Calculated properties

With HSE06@PBE, we obtain for ordered Hf0.25Zr0.75O2 (#38) (+2.25% uniaxial deformation along [010], cell otherwise fixed) a calculated band-gap energy of 5.97 eV.
With PBE, we obtain for Mo6 Pb1 Sn1 (#200) a volume per atom of 17.1 Å3/atom.
With PET-OMat-S (machine-learned potential), we obtain for Al1 P1 (#205) a lowest zone-center optical phonon frequency (negative if imaginary) of 130.6 cm^-1.
With PBE0@PBE, we obtain for O1 Zn1 (#216) a calculated lowest direct band-gap energy E_dir of 3.160 eV. Experiment gives it a band gap of 3.27 eV (zinc blende).
Calculations on ordered Hf0.75Zr0.25O2 (#121) with HSE06@PBE yield a calculated lowest direct band-gap energy E_dir of 6.410 eV.
With PBE, we obtain for ordered InP0.75Sb0.25 (#38) a Debye temperature from elastic constants of 252.7 K.
Calculations on Pt1 Si1 (#221) with revTPSS yield a volume per atom of 14.1 Å3/atom. In experiments on Pt1 Si1 (Pnma), the volume is 14.79 Å³/atom (diffraction).
Calculations on B1 GeC with LDA yield a volume per atom of 9.9 Å3/atom.